Benchmark for Nd4N2Se3 (C2/c)

Volume. Calculations give 24.15 Å³/atom with r2SCAN. Measurements give 23.47 Å³/atom (diffraction).